Calculated properties

PbCO₂Cl [C2/m] was studied in HSE06, where its calculated band gap equals 4.50 eV.

Within HSEsol, a freestanding sheet of PoHgSe₂ [C2/m] (4-layer) is found to have a calculated band gap of 1.01 eV.

Within HISS, the (112̄0) surface of CaAuAs [P6₃mc] (11.0 Å slab) is found to have a calculated band gap of 1.29 eV.

The (100) surface of LaBS₃ [P2₁/m] (10.0 Å slab) was studied in HSE06, where its calculated band gap equals 2.71 eV. In experiments on bulk LaBS3 (Pna21), the band gap is 3.18 eV.

Within WC, CdNbVO6 [Amm2] is found to have a calculated band gap of 2.35 eV.

Within HSE06, the (010) surface of La₆Ru₂Zn [C2/m] (10.5 Å slab) is found to have a calculated band gap of 0.00 eV.

Cs₂CeIBr₅ [Cm] was studied in PBEsol, where its calculated band gap equals 1.06 eV.

Within HSE06, AuO [I4₁/a] is found to have a calculated band gap of 1.21 eV.

Within HSE06, the (11-20) surface of MgCdSeTe [R3m] (8.8 Å film) is found to have a calculated band gap of 2.72 eV.

SrIr₂In₂ [I4/mmm] was studied in PBEsol, where its calculated band gap equals 0.00 eV.

Within HSE06, Co5Ge3 [P63/mcm] is found to have a calculated band gap of 0.00 eV.

The (010) surface of Nb5Te [Cmmm] (20.6 Å film) was studied in HSE06, where its calculated band gap equals 0.00 eV.

The (100) surface of SrInAlTe4 [P4/nbm] (12.4 Å film) was studied in HSE06, where its calculated band gap equals 1.91 eV.

Within PBEsol, the (100) surface of AgInGeO₄ [I4̄] (5.4 Å slab) is found to have a calculated band gap of 1.07 eV.

The (001) surface of NiGe [P4/nmm] (19.2 Å film) was studied in r²SCAN+rVV10, where its calculated band gap equals 0.00 eV.

Au₂CuZn₄ [R3̄m] was studied in OFR2, where its calculated band gap equals 0.00 eV.

Within HSE06, the (010) surface of iridium monoboride [Pnma] (3.8 Å slab) is found to have a calculated band gap of 0.00 eV.

Within r²SCAN+SOC, the (101) surface of Hf₅SnSb₂ [I4/mcm] (12.5 Å slab) is found to have a calculated band gap of 0.00 eV.

HgZn4Se2S2Te [Pm] was studied in LDA, where its calculated band gap equals 0.00 eV.

The (112̄0) surface of TiPd₄Al₃ [R3̄m] (4.3 Å slab) was studied in HSE06, where its calculated band gap equals 0.00 eV.

Hf₃Ni₂Si₂Ge₂ [Cm] was studied in r²SCAN+rVV10, where its calculated band gap equals 0.00 eV.

Mg₃Y₃Au₂Ag [P6̄2m] was studied in HSEsol+SOC, where its calculated band gap equals 0.00 eV.

The (11-20) surface of Zr4InGeN2 [P-6m2] (8.1 Å film) was studied in r2SCAN, where its calculated band gap equals 0.00 eV.

Within HSE06, the (110) surface of Ti₃RhZn₂ [P4mm] (4.4 Å slab) is found to have a calculated band gap of 0.00 eV.